Computed values

[GFN1-xTB (tight binding)] In2GaAlN4 (space group Cm), biaxially strained by -1% in the (001) plane: cell volume per atom = 14.7 Å³/atom
[r²SCAN] Na2CoFeO4 (space group P-3m1): magnetization M = 0.80 μB/atom
[r2SCAN+rVV10] InGa3P4 (space group R3m), +2.4% biaxial strain in the (11-20) plane: theoretical smallest direct gap = 1.109 eV
[DFT-LDA] ordered MoSe1.75Te0.25 (space group Pm) (remark: doubtful: it includes the strain energy of another functional's geometry): formation energy per atom = -0.65 eV per atom
[GGA-PBE] hexagonal CsMgCl3 (space group P63/mmc), -3% biaxial strain in the (0001) plane: strain energy Es = 7.313 meV atom⁻¹, direction-averaged in-plane stress σip (positive for tension) = -1.151 GPa
[PBE+D3(BJ)] WMoS3Se (space group Cm): lowest ω_opt(Γ) (< 0 if imaginary) = 134.1 cm⁻¹, mean high-frequency relative permittivity = 12.77, long-wavelength index of refraction (isotropic average) = 3.573
[rev-vdW-DF2] NiO (space group P4/nmm): cell volume per atom = 10.4 Å³/atom [measured: NiO (Fm-3m): volume = 9.11 Å³/atom (diffraction)]
[PET-MAD-S 1.6 (machine-learned potential)] Sc2PCl3 (space group P4/mmm): cell volume per atom = 22.9 Å³/atom
[RPBE] Mn2P2O7 (space group P21/c), +0.8% biaxial strain in the (001) plane (remark: not the ground state): theoretical bandgap energy = 2.05 eV
[PBE+D3(BJ)] TaSnW2S8 (space group Pmm2): formation energy per atom = -0.70 eV per atom
[GGA-PBE] MgSnZn2O4 (space group P3m1): lowest ω_opt(Γ) (< 0 if imaginary) = 22.69 cm⁻¹
[DFT-LDA] CaPd5 (space group P6/mmm): DOS within ~0.2 eV of EF = 0.823 states/eV per atom